DFT results

1. CaAgBiO4 [I-4]: MACE-MPA-0 (machine-learned potential) (remark: doubtful: the cell is unstable against strain in DFT) C44 8.28 GPa, Voigt-Reuss-Hill Poisson ratio ν_VRH 0.408, aggregate compressional wave velocity V_P 2.931 km/s, polycrystalline transverse sound velocity 1.154 km/s, θ_D from elastic constants 139.7 K
2. Ge3S5Te [P31m]: HSE06 theoretical bandgap energy 0.80 eV
3. Sn2Mn [P4/mmm]: rSCAN (remark: not the ground state) DOS within ~0.2 eV of E_F 0.502 states/eV per atom, Fermi-surface average of v_F 7.405 10⁵ m/s, spin polarisation of the electronic states near the Fermi level -17.54 %, maximum site-projected spin moment 3.753 μB; vs observed: Sn2Mn (I4/mcm): ordered moment = 2.33 μB (for Mn)
4. CuAu2Si [P4/mmm]: r²SCAN ρ 13.05 g cm⁻³, average nearest-neighbour interatomic distance 2.733 Å, cell parameter a 3.333 Å, c-axis lattice parameter 5.561 Å, mean Au-site bond distance (CN = 13) 2.881 Å
5. TiSn [P63/mmc]: TM E_f -0.19 eV/atom
6. GaInCu2Te4 [I-42m]: r²SCAN+D3(BJ)-ATM E_f -0.33 eV/atom
7. Sc2CdO4 [R3m], on the lattice of Sc2ZnO4: r²SCAN (remark: without LO-TO splitting) highest-frequency Γ mode without LO–TO splitting 713 cm^-1
8. SnTi2Sr3O9 [P-3m1]: SevenNet-l3i5 (machine-learned potential) modulus of rigidity (Hill average) 92.43 GPa, VRH-averaged elastic modulus E 232.0 GPa, C11 279.8 GPa, C12 96.98 GPa, C13 97.79 GPa, C33 275.0 GPa
9. SnInYSrO6 [R3]: r²SCAN lowest Γ-point phonon frequency excluding acoustic modes (imaginary reported as negative) 108.3 cm^-1, average high-frequency dielectric constant 3.921, isotropically averaged refractive index n(λ → ∞) 1.980, refractive index difference n_e − n_o -0.060
10. SnZn2Sc3 [P4/mmm]: TM DOS within ~0.2 eV of E_F 0.661 states/eV per atom
11. GaV2 [I4/mmm], with the lattice vectors of V2Al: r²SCAN theoretical bandgap energy 0.00 eV
12. AcHgO6I [P312], +2% biaxial strain in the (10-10) plane: PET-MAD-S 1.6+D3(BJ) (machine-learned potential) strain-induced change in total energy 4.095 meV/atom, average in-plane stress (tensile positive) 2.079 GPa
13. GaB3Sb2As2 [Cm], +2% uniaxial deformation along [010]: r²SCAN cell volume per atom 18.3 Å^3/atom
14. Sn2Zn4CdMg5 [I4/mmm], biaxially strained by +1.6% in the (001) plane: r²SCAN+D3(BJ) cell volume per atom 19.3 Å^3/atom
15. AlNaCs2Br6 [Fm-3m]: DD-r²SCANH theoretical smallest valence-to-conduction band gap at the same k-point 5.440 eV
16. ZrN [R3m]: r²SCAN cell volume per atom 12.3 Å^3/atom; vs observed: ZrN (Fm-3m): volume = 11.99 Å³/atom (diffraction)
17. NaMgAgF6 [P312]: PBEsol E_f -2.18 eV/atom
18. CuRu2Nb3 [P4/mmm]: LDA (remark: doubtful: it includes the strain energy of another functional's geometry) E_f -0.04 eV/atom
19. GaZn2Sc3 [P-3m1]: r²SCAN cell volume per atom 18.5 Å^3/atom
20. KLiZnTe2 [I-4m2]: PBEsol theoretical bandgap energy 1.51 eV
21. As2Se3 [C2/m]: MS0 (remark: doubtful: it includes the strain energy of another functional's geometry) E_f -0.09 eV/atom; vs observed: As2Se3 (monoclinic, P21/c): formation enthalpy = -102.5 kJ/mol (298.15 K)
22. GaCo2FeC [P4/mmm]: PBEsol+SOC magnetic moment per atom 0.21 μB/atom
23. ReMn2CrTa2 [C2/m]: AM05 DOS within ~0.2 eV of E_F 1.199 states/eV per atom, spin polarisation of the electronic states near the Fermi level 9.67 %, maximum site-projected spin moment 1.293 μB
24. D019 Fe3Sn [P63/mmc], +3.6% shear strain between [11-20] and [0001]: HISS theoretical bandgap energy 0.00 eV